A 2D sheet of PtSSe (space group P-3m1, No. 164) (thickness of 4 layers) was studied in revPBE, where its ionization energy equals 4.39 eV.
Within GLLB-SC, WSeTe (space group P-3m1) is found to have a calculated band gap of 1.05 eV.
Sr4Te3S (space group Pm-3m, No. 221) was studied in DFT-PBEsol, where its bulk modulus equals 38 GPa.
NbMo2WS3Se5 (space group Pm, No. 6) was studied in PBE+D3(BJ), where its volume equals 19.1 Å³/atom.
Nitrogen on the oxygen site (N(O)) in B1 SrO (1/16 substitution) was studied in MACE-MPA-0 (machine-learned potential), where its substitution energy equals 5.31 eV.
Within PET-OMAD-S (machine-learned potential), a neutral nitrogen self-interstitial (N(i)) in rock-salt HfN (space group Fm-3m, No. 225) (32-atom supercell, N-rich conditions) is found to have a defect formation energy of 3.19 eV.
A 2D sheet of 3R-WS2 (space group R3m, No. 160) (layer count 1) was studied in GLLB-SC, where its calculated band gap equals 2.57 eV. Experiment gives WS2 (R3m) an optical gap of 1.95 eV (film, 1 layer, 295 K, micro-photoluminescence peak).
The (11-20) surface of Ga3AsSb2 (space group P3m1) (8.6 Å film) was studied in r2SCAN+D4 (remark: doubtful: it includes the strain energy of another functional's geometry), where its surface energy equals 0.65 J/m2.
Within rev-vdW-DF2, a (100)-oriented ZrPtSi2 surface (space group Pmn2_1, No. 31) (slab thickness = 8.1 Å) is found to have a density of states within about 0.2 eV of the Fermi level of 0.381 states/eV per atom.
A neutral vacant carbon site (Va(C)) (site 2 of 2) in HfC (space group P6_3mc, No. 186) (supercell of 32 atoms) was studied in DFT-PBE, where its mean outward shift of the defect site's first shell of neighbours equals 0.006 Å and its largest shift of a host atom equals 0.179 Å.
Within r2SCAN+rVV10, a 2D sheet of theophrastite (H2NiO2) (layer count 1) is found to have a cleavage energy of 0.69 J/m2.
Ga2CO (space group P3m1) was studied in MACE-MPA-0 (machine-learned potential), where its bulk modulus equals 116 GPa.